Hf5Zr3Pt2Cu2 (Cm, no. 8) was studied in PBEsol, where its calculated band gap equals 0.0 eV.
Pt2In3 (P-3m1, no. 164) was studied in SOGGA, where its calculated band gap equals 0.0 eV.
CaAg6Pb2 (P4/mmm) was studied in HSE06, where its calculated band gap equals 0.0 eV.
Ir5Pd (P4/mmm, no. 123) was studied in HISS, where its calculated band gap equals 0.0 eV.
Within LAK, Ru3Co2Al5 (R-3m, no. 166) is found to have a calculated band gap of 0.0 eV.
Within HSE06, UPSe (P4/nmm, no. 129) (+1.6% uniaxial strain along [001]) is found to have a calculated band gap of 0.0 eV.
Measurements on unstrained Ta3Au (A15, Pm-3n) find a band gap of 0 eV (a metal, no gap). Within r2SCAN, A15 Ta3Au (Pm-3n, no. 223) (-1.2% uniaxial strain along [110]) is found to have a calculated band gap of 0.0 eV.
Na2ZnSnSe4 (I-42m, no. 121) (I-42m order with 100% unlike pairs) was studied in WC, where its calculated band gap equals 1.4 eV.
Within WC, ZrNb2MoC4 (R-3m, no. 166) is found to have a calculated band gap of 0.0 eV.
Measurements on unstrained Ba2OTe (P4/nmm) find a band gap of 2.93 eV (single crystal, optical absorption edge). Ba2OTe (P4/nmm, no. 129) (-3% biaxial strain in the (001) plane, other dimensions held) was studied in SCAN0, where its calculated band gap equals 3.4 eV.
Within LDA, La2FeO4 (I4/mmm, no. 139) is found to have a calculated band gap of 0.0 eV.
Within N12-SX, RbLi2BrCl2 (Immm, no. 71) (+0.8% uniaxial strain along [010]) is found to have a calculated band gap of 6.1 eV.
Pb2ZnS3 (Immm, no. 71) was studied in r2SCAN (remark: doubtful), where its calculated band gap equals 0.4 eV.
Within LDA, K2TaAlO6 (Fm-3m, no. 225) (-3% uniaxial strain along [001]) is found to have a calculated band gap of 0.0 eV.
Within HSE06@PBE, Al2TaNbO8 (Cm, no. 8) (-3% biaxial strain in the (100) plane) is found to have a calculated band gap of 5.9 eV.
SnGe6Se3S2Te2 (Imm2, no. 44) (at 1 GPa) was studied in PBEsol, where its calculated band gap equals 0.0 eV.